First-principles data

[LDA] Ag2In2Si (space group Cm): average volume per atom = 18.8 A^3/atom
[SevenNet-0 (machine-learned potential)] GaB4P4As (space group R3m): average volume per atom = 13.6 A^3/atom
[PBEsol] CdZnTe2 (space group P3m1): average volume per atom = 31.0 A^3/atom
[PBEsol] CoSb2 (space group Pnnm), -2% equibiaxial strain in (010): average volume per atom = 19.0 A^3/atom
[r2SCAN] Ag2V3S6Te (space group P-62m): average volume per atom = 17.7 A^3/atom; vs experiment: volume = 17.74 Å³/atom (293 K, diffraction)
[PET-OMAD-S (machine-learned potential)] HgZn2Se3 (space group Immm), at 5 GPa: average volume per atom = 18.7 A^3/atom
[SevenNet-0 (machine-learned potential)] α-quartz-type GaAsO4, under uniaxial strain of -0.8% in the [11-20] direction: average volume per atom = 14.5 A^3/atom; vs experiment: unstrained GaAsO4 (P3121): volume = 13.63 Å³/atom (293 K, diffraction)
[PBEsol] BAlN2 (space group C2): average volume per atom = 8.9 A^3/atom
[PBEsol] CaSO4 (space group Pmn2_1): average volume per atom = 12.8 A^3/atom; vs experiment: CaSO4 (Cmcm): volume = 12.76 Å³/atom (diffraction)
[GFN1-xTB (tight binding)] Ge3C2 (space group Imm2): average volume per atom = 15.0 A^3/atom
[PBE] B2 RuAl (space group Pm-3m), +2.4% equibiaxial strain in (001): average volume per atom = 13.9 A^3/atom; vs experiment: unstrained RuAl (Pm-3m): volume = 13.39 Å³/atom (diffraction)
[SevenNet-0 (machine-learned potential)] Mo6C5 (space group C2/m), under uniaxial strain of +3% in the [100] direction: average volume per atom = 11.4 A^3/atom
[PET-OMat-S+D3(BJ) (machine-learned potential)] In6WO12 (space group R-3): average volume per atom = 12.6 A^3/atom; vs experiment: volume = 12.19 Å³/atom (diffraction)
[PBEsol] T-La2CuO4 (space group I4/mmm): average volume per atom = 13.3 A^3/atom; vs experiment: La2CuO4 (Cmce): volume = 13.58 Å³/atom (diffraction)
[PET-MAD-S 1.6+D3(BJ) (machine-learned potential)] Mo2Se3Te (space group P3m1), under uniaxial strain of -1.5% in the [0001] direction: average volume per atom = 21.5 A^3/atom
[WC] monoclinic Ba2BiTaO6, -0.5% equibiaxial strain in (100): average volume per atom = 15.6 A^3/atom
[PBE] HgCo2O3 (space group Cm): average volume per atom = 14.3 A^3/atom
[r2SCAN+D3(BJ)] Bi2Se2ICl (space group Pmn2_1): average volume per atom = 30.8 A^3/atom
[PET-OMAD-S (machine-learned potential)] TaTi2PdSi4 (space group Pmmm), at a pressure of 5 GPa: average volume per atom = 14.0 A^3/atom
[r2SCAN] Mo2CrN3 (space group Cmc2_1), +2.4% equibiaxial strain in (001): average volume per atom = 9.7 A^3/atom
[PET-OMAD-S (machine-learned potential)] K2PdC2 (space group P-3m1), -1.5% biaxial strain in the (10-10) plane: average volume per atom = 23.0 A^3/atom
[EAM (force field)] Fe5Co4Ni (space group P4/mmm): average volume per atom = 11.4 A^3/atom
[MS2] ZrWMo4N6 (space group P3m1), at a pressure of 8 GPa: average volume per atom = 10.1 A^3/atom
[EAM (force field)] TaW2 (space group Fmmm), +1.2% equibiaxial strain in (001): average volume per atom = 16.7 A^3/atom